First-principles data

Task: estimate the DFT-PBEsol result for As2 In3 N1 [Imm2, No. 44].
Answer: cell parameter a 4.025 Å, length of lattice vector b 12.23 Å, c-axis lattice parameter 5.656 Å, calculated density 6.063 g cm⁻³, avg. NN distance r_NN 2.329 Å and mean interatomic distance between nitrogen and its 4 nearest neighbouring atoms 2.223 Å

Task: estimate the HSE06@PBE result for a 2D form of Ga1 In1 S1 Se1 (bilayer, 0° twist, Se at the hollow site) (remark: doubtful).
Answer: ionization potential (IP) 6.31 eV

Q: What does DFT-r2SCAN give for Hf1 Si2 Ti1 [P21/c, No. 14] ((2,2) superlattice)?
A: The mean interatomic distance between titanium and its 7 nearest neighbouring atoms is 2.669 Å and the mean interatomic distance between hafnium and its 7 nearest neighbouring atoms is 2.709 Å.

Task: estimate the rSCAN result for PdPtSi2 [Pmn21] (2 + 2 superlattice) (remark: doubtful: it includes the strain energy of another functional's geometry).
Answer: formation energy -0.59 eV per atom

Q: What does SCAN give for Co2 Ge1 Si1 [P21/m, No. 11] (remark: doubtful: it includes the strain energy of another functional's geometry)?
A: The formation energy is -0.32 eV per atom.

Q: What does DFT-PBEsol give for zinc-blende GaN [F-43m]?
A: The theoretical electronic band gap is 1.70 eV.
When it is measured, the band gap is 3.3 eV (zincblende, 0 K).

Task: estimate the DFT-PBEsol result for Co1 Fe4 Ni1 Pt2 [Pmmm, No. 47] ((2,2) superlattice).
Answer: mean interatomic distance between nickel and its 12 nearest neighbouring atoms 2.552 Å

Q: What does DFT-PBE give for a 2D form of Fe1 I2 (bilayer, parallel stacking, I over Fe)?
A: The density of states within about 0.2 eV of the Fermi energy is 1.321 states/eV per atom, the spin polarization P close to the Fermi level is -99.99 % and the largest atomic spin magnetic moment is 3.286 Bohr magnetons.

Q: What does vdW-DF give for a 2D form of Se1 Te1 W1 (remark: doubtful)?
A: The ionization potential (IP) is 5.59 eV.

Q: What does SevenNet-l3i5 (machine-learned potential) give for Al1 As2 B1 Ga2 N2 [Pm, No. 6] ((1,1) superlattice)?
A: The bulk modulus is 74 GPa.

Task: estimate the GFN1-xTB (tight binding) result for WMoSe2S2 [P-6m2] (2 + 2 superlattice) (remark: doubtful: it relaxed to a cell whose proportions differ from the given one's by over 8%).
Answer: C33 90.31 GPa, C44 12.03 GPa, maximum phonon frequency at Γ (simulation cell) 398.0 cm^-1 and Poisson's ratio (Voigt–Reuss–Hill average) 0.251

Task: estimate the DFT-PBEsol result for Hf1 K1 La1 O6 Ti1 [Pm, No. 6] ((1,1) superlattice) (remark: doubtful).
Answer: effective mass of electrons 1.12 m_0

Q: What does DFT-PBEsol give for In1 Mg1 Nb6 [Pm-3, No. 200] ((1,1) superlattice) (remark: doubtful: the average over energy may be far from the value at the Fermi level itself, and can even change the other way)?
A: The density of states within about 0.4 eV of the Fermi energy is 1.355 states/eV per atom.

Q: What does LDA+SOC give for a 2D form of S1 Se1 W1 (bilayer, 0° twist, Se at the hollow site) (remark: doubtful)?
A: The ionization potential (IP) is 5.80 eV.

Task: estimate the PET-OMat-S (machine-learned potential) result for Co1 Rh1 [P4/nmm, No. 129] ((2,2) superlattice).
Answer: bulk modulus 174 GPa

Q: What does DFT (LDA) give for Br1 Cl1 I2 K4 [P21/m, No. 11] ((2,2) superlattice)?
A: The mean interatomic distance between chlorine and its 6 nearest neighbouring atoms is 3.119 Å and the mean interatomic distance between bromine and its 6 nearest neighbouring atoms is 3.226 Å.

Task: estimate the r2SCAN+D3(BJ) result for Nb1 S2 Se2 W1 [Pm, No. 6].
Answer: density of states within about 0.4 eV of the Fermi energy 0.406 states/eV per atom

Task: estimate the PET-OMat-S (machine-learned potential) result for Ni3 Sn1 [Pmmn, No. 59].
Answer: atomic volume 12.9 Å³ per atom
Experiment gives Ni3 Sn1 (Fm-3m) a volume of 13.37 Å³/atom (diffraction).

Task: estimate the DFT-PBEsol result for C1 Ge3 Si2 Sn2 [Pmm2, No. 25].
Answer: theoretical electronic band gap 0.00 eV

Q: What does HSE06@PBE give for Ca1 Cl2 [Fm-3m, No. 225]?
A: The theoretical electronic band gap is 6.39 eV.
Experimentally, Ca1 Cl2 (Pnnm) has a band gap of 10.5 eV (single crystal, XPS and quantum yield).

Task: estimate the r2SCAN+D3(BJ) result for a sheet of GaS (two layers, turned 180°, S over a hollow).
Answer: theoretical smallest direct gap 2.614 eV

Q: What does DFT-PBE give for S1 Se1 Sr2 [P4/mmm, No. 123] ((1,1) superlattice) (remark: doubtful)?
A: The effective mass of electrons is 0.40 m_0.

Q: What does DFT-PBEsol give for Br1 Cd1 H1 O1 [P63mc, No. 186]?
A: The formation energy is -1.07 eV per atom.

Q: What does DFT-r2SCAN give for Mo1 P2 Sb2 W1 [Cm, No. 8]?
A: The atomic volume is 18.2 Å³ per atom.

Task: estimate the PET-MAD-S 1.6 (machine-learned potential) result for Al4 As3 Sb1 [P3m1, No. 156].
Answer: bulk modulus 64 GPa

Q: What does DFT-HSE06 give for a 2D form of Mo1 Se1 Te1 (bilayer, one layer rotated by 180°, Te directly above Mo)?
A: The theoretical electronic band gap is 1.17 eV.

Q: What does DFT-PBEsol give for Ta2Zr2Si3Ge [Pm]?
A: The formation energy is -0.44 eV per atom.

Task: estimate the SCAN result for α-Ti.
Answer: density of states within about 0.4 eV of the Fermi energy 1.041 states/eV per atom

Task: estimate the RPBE result for Al1 B2 In1 N4 [P3m1, No. 156] ((1,1) superlattice).
Answer: formation energy -0.17 eV per atom

Task: estimate the DFT-PBEsol result for Ag2 Pd1 Sn1 [Pmn21, No. 31].
Answer: cell parameter a 4.677 Å, length of lattice vector b 4.924 Å, c-axis lattice parameter 5.955 Å, calculated density 10.67 g cm⁻³, avg. NN distance r_NN 2.829 Å and mean interatomic distance between silver and its 12 nearest neighbouring atoms 2.899 Å

Task: estimate the r2SCAN+D3(BJ) result for Hf1 Nb1 Se8 Ta1 Zr1 [Pm, No. 6] ((2,2) superlattice).
Answer: calculated density 6.936 g cm⁻³, avg. NN distance r_NN 2.615 Å, cell parameter a 6.283 Å, length of lattice vector b 3.607 Å, c-axis lattice parameter 24.83 Å and β angle of the conventional unit cell 90.17 degrees

Q: What does MACE-MPA-0 (machine-learned potential) give for C1 Hf1 N1 Ti1 [P-6m2, No. 187] ((2,2) superlattice)?
A: The C44 is 104.9 GPa, the Poisson's ratio (Voigt–Reuss–Hill average) is 0.259, the longitudinal wave velocity of the polycrystalline aggregate is 6.687 km s⁻¹, the polycrystalline transverse sound velocity is 3.815 km s⁻¹ and the Debye characteristic temperature from elastic data is 565.0 K.
As measured, C1 Hf1 N1 Ti1 (alloy, Fm-3m) has a Poisson's ratio of 0.21 (sound velocity).